Computed values

DFT-r2SCAN run on Au2CuSn (space group #160) finished: lattice constant a = 4.311 Å, lattice constant c = 14.11 Å, density = 12.64 g/cm³, mean distance to the nearest neighbour = 2.631 Å, shortest distance from Cu to its first shell of neighbours = 2.612 Å, longest distance from Cu to its first shell of neighbours = 2.669 Å
r2SCAN+D3(BJ) run on AsBi3Se6 (space group #160), (0001) plane strained biaxially by +2% finished: lattice constant a = 4.129 Å, lattice constant c = 56.61 Å, density = 7.008 g/cm³, mean distance to the nearest neighbour = 2.850 Å, shortest distance from As to its first shell of neighbours = 2.710 Å, longest distance from As to its first shell of neighbours = 2.890 Å
DFT-r2SCAN run on Co3PtNi2 (space group P3m1) finished: lattice constant a = 2.567 Å, lattice constant c = 12.31 Å, density = 11.56 g/cm³, mean distance to the nearest neighbour = 2.470 Å
DFT-r2SCAN run on PtRu (space group #123) finished: lattice constant a = 2.715 Å, lattice constant c = 3.893 Å, density = 17.13 g/cm³, mean distance to the nearest neighbour = 2.715 Å, shortest distance from Pt to its first shell of neighbours = 2.715 Å, longest distance from Pt to its first shell of neighbours = 2.734 Å
DFT-r2SCAN run on AlCo2Ge2 (space group #164), (0001) plane strained biaxially by -2% finished: lattice constant a = 3.942 Å, lattice constant c = 4.779 Å, density = 7.490 g/cm³, mean distance to the nearest neighbour = 2.381 Å, shortest distance from Ge to its first shell of neighbours = 2.376 Å, longest distance from Ge to its first shell of neighbours = 2.805 Å
DFT-r2SCAN run on Al3CuTi2 (space group #166) finished: lattice constant a = 5.152 Å, lattice constant c = 11.84 Å, density = 4.395 g/cm³, mean distance to the nearest neighbour = 2.604 Å, mean distance from Ti to its 16 nearest neighbours = 2.993 Å
DFT-r2SCAN run on γ''-NbNi3 (space group #139) finished: lattice constant a = 3.607 Å, lattice constant c = 7.412 Å, density = 9.264 g/cm³, mean distance to the nearest neighbour = 2.550 Å, mean distance from Nb to its 12 nearest neighbours = 2.574 Å; vs experiment: a = 3.62, c = 7.41 Å (D022)
DFT-HSE06 run on O4SiSn (space group #82), (001) plane strained biaxially by +4.5% finished: lattice constant a = 5.555 Å, lattice constant c = 7.560 Å, density = 3.001 g/cm³, mean distance to the nearest neighbour = 1.673 Å, shortest distance from O to its first shell of neighbours = 1.622 Å, longest distance from O to its first shell of neighbours = 1.622 Å
DFT-r2SCAN run on CsRbK2Au2Sb2 (space group Pm), -0.5% biaxial strain in the (001) plane finished: lattice constant a = 6.532 Å, lattice constant b = 6.880 Å, lattice constant c = 7.009 Å, density = 5.198 g/cm³, mean distance to the nearest neighbour = 3.123 Å, shortest distance from Au to its first shell of neighbours = 2.658 Å
r2SCAN+rVV10 run on I2MoO2 (space group #15) finished: lattice constant a = 17.23 Å, lattice constant b = 3.955 Å, lattice constant c = 7.417 Å, density = 5.136 g/cm³, mean distance to the nearest neighbour = 2.147 Å, β of the conventional cell = 102.4 °
DFT-r2SCAN run on ZrAuAl (space group P-6m2) (remark: doubtful: the cell's symmetry or starting geometry may have kept it from a lower structure) finished: lattice constant a = 4.420 Å, lattice constant c = 6.554 Å
DFT-r2SCAN run on AgLi2PS4 (space group #121) finished: lattice constant a = 5.593 Å, lattice constant c = 10.18 Å, density = 2.932 g/cm³, mean distance to the nearest neighbour = 2.210 Å, mean distance from S to its nearest neighbour = 2.055 Å
DFT-PBEsol run on MgPb4S5 (space group Immm) finished: lattice constant a = 4.034 Å, lattice constant b = 5.826 Å, lattice constant c = 20.58 Å, density = 6.960 g/cm³, mean distance to the nearest neighbour = 2.803 Å, mean distance from S to its 6 nearest neighbours = 2.896 Å
DFT-r2SCAN run on hexagonal NNi3 finished: lattice constant a = 4.573 Å, lattice constant c = 4.240 Å, density = 8.221 g/cm³, mean distance to the nearest neighbour = 1.865 Å; vs experiment: a = 4.63, c = 4.31 Å; NNi3 (hexagonal, P6322): density = 7.66 g/cm³
DFT-HSE06 run on chalcostibite CuSbS2 (space group Pnma), -2.4% uniaxial strain along [010] finished: lattice constant a = 6.086 Å, lattice constant b = 3.715 Å, lattice constant c = 14.74 Å, density = 4.971 g/cm³, mean distance to the nearest neighbour = 2.345 Å, shortest distance from Cu to its first shell of neighbours = 2.314 Å; vs experiment: CuSbS2 (orthorhombic chalcostibite, Pnma): a = 6.021, b = 3.802, c = 14.501 Å (powder XRD, on the paper's own axes); unstrained CuSbS2 (chalcostibite, Pnma): density = 4.95 g/cm³ (natural mineral)
DFT-r2SCAN run on Ag3Pt (space group #221) finished: lattice constant a = 4.052 Å, density = 12.95 g/cm³, mean distance to the nearest neighbour = 2.865 Å, shortest distance from Pt to its first shell of neighbours = 2.865 Å, longest distance from Pt to its first shell of neighbours = 2.865 Å
DFT-HSE06 run on Ag6AsPS8 (space group Pm), -0.8% uniaxial strain along [100] finished: lattice constant a = 6.574 Å, lattice constant b = 7.853 Å, lattice constant c = 6.958 Å, density = 4.666 g/cm³, mean distance to the nearest neighbour = 2.279 Å, shortest distance from S to its first shell of neighbours = 2.047 Å
DFT-r2SCAN run on BiFTe (space group #186), (0001) plane strained biaxially by +2% finished: lattice constant a = 4.257 Å, lattice constant c = 10.81 Å, density = 6.962 g/cm³, mean distance to the nearest neighbour = 2.722 Å, shortest distance from Bi to its first shell of neighbours = 2.574 Å, longest distance from Bi to its first shell of neighbours = 2.574 Å
DFT-r2SCAN run on TiVSi (space group P4/nmm) finished: lattice constant a = 3.524 Å, lattice constant c = 6.941 Å, density = 4.890 g/cm³, mean distance to the nearest neighbour = 2.537 Å
DFT-r2SCAN run on InScTe (space group #129) finished: lattice constant a = 4.636 Å, lattice constant c = 8.642 Å, density = 5.138 g/cm³, mean distance to the nearest neighbour = 3.093 Å, mean distance from In to its 5 nearest neighbours = 3.517 Å
DFT-r2SCAN run on O2SSc2 (space group #194) finished: lattice constant a = 3.537 Å, lattice constant c = 12.57 Å, density = 3.755 g/cm³, mean distance to the nearest neighbour = 2.231 Å; vs experiment: a = 3.527 Å (hexagonal)
DFT-HSE06 run on α-cristobalite O2Si (space group #92), (001) plane strained biaxially by +1% finished: lattice constant a = 5.127 Å, lattice constant c = 7.131 Å, density = 2.129 g/cm³, mean distance to the nearest neighbour = 1.608 Å, shortest distance from O to its first shell of neighbours = 1.608 Å, longest distance from O to its first shell of neighbours = 1.608 Å; vs experiment: unstrained O2Si (cristobalite, P41212): density = 2.26 g/cm³ (X-ray density, phase in fly ash sintered at 1200 C, X-ray diffraction); unstrained O2Si (low cristobalite, P43212): a = 4.97, c = 6.93 Å
DFT-HSE06 run on CuSe3SrY (space group #63) finished: lattice constant a = 4.094 Å, lattice constant b = 13.57 Å, lattice constant c = 10.62 Å, density = 5.373 g/cm³, mean distance to the nearest neighbour = 2.643 Å
DFT-HSE06 run on Na2O4W (space group #121) finished: lattice constant a = 5.619 Å, lattice constant c = 8.528 Å, density = 3.625 g/cm³, mean distance to the nearest neighbour = 1.934 Å